DFT results

When monoclinic indium orthovanadate [C2/m] is calculated with r²SCAN, the volume is 13.8 A^3/atom. In the lab, InVO4 (Cmcm) shows a volume of 13.53 Å³/atom (diffraction). When cubic IrB (iridium monoboride) [F-43m] is calculated with r²SCAN+rVV10, the volume is 12.8 A^3/atom. When cubic BiInLi2 [Fm-3m] is calculated with r²SCAN+rVV10, the volume is 21.7 A^3/atom. We ran r²SCAN+U on orthorhombic V6Ir5AlO24 [Imm2] and found that its volume is 12.1 A^3/atom. When monoclinic VTi4C5 [C2/m] is calculated with r²SCAN, the volume is 9.8 A^3/atom. When trigonal Ni2Co [P-3m1] is calculated with r²SCAN, the volume is 10.6 A^3/atom. We ran r²SCAN+U on CrO2 [Pbca] and found that its volume is 9.9 A^3/atom. Measurements on CrO2 (P42/mnm) find a volume of 9.50 Å³/atom (diffraction). When rhombohedral GaInMgTe2Se2 [R3m] is calculated with r²SCAN+rVV10, the volume is 29.1 A^3/atom. We ran r²SCANh on orthorhombic HgAsP [Pna21] and found that its volume is 25.1 A^3/atom. We ran r²SCAN+U on orthorhombic K3FeO4 (potassium ferrate(V)) [Pnma] and found that its volume is 16.8 A^3/atom. Measurements on it find a volume of 17.15 Å³/atom (diffraction). We ran r²SCAN on rhombohedral Nd3O4F [R-3m] and found that its volume is 15.2 A^3/atom. When fluorite thorium(IV) oxide is calculated with r²SCAN+U, the volume is 14.7 A^3/atom. In experiments on ThO2 (Fm-3m), the volume is 14.57 Å³/atom (diffraction).